PBEsol predicts that hcp Lu (-2% uniaxial strain along [0001]) (remark: without LO-TO splitting) has a highest Γ-point phonon frequency of 136 cm-1.

When MgO (rocksalt, Fm-3m) at ambient pressure is measured, the highest zone-centre phonon is 396 cm⁻¹ (single crystal, 300 K, infrared spectroscopic ellipsometry). PBEsol gives MgO (Fm-3m) (at 4.5 GPa) (remark: without LO-TO splitting) a highest Γ-point phonon frequency of 411 cm-1.

Experiment gives BAs (zinc blende, F-43m) at ambient pressure a highest zone-centre phonon of 698 cm⁻¹ (single crystal, 294 K, Raman spectroscopy). PBEsol predicts that c-BAs (at 6 GPa) (remark: without LO-TO splitting) has a highest Γ-point phonon frequency of 721 cm-1.

PET-OMat-S (machine-learned potential) gives TiNbAl$_{2}$ (I4/mmm, no. 139) (remark: without LO-TO splitting) a highest Γ-point phonon frequency of 310 cm-1.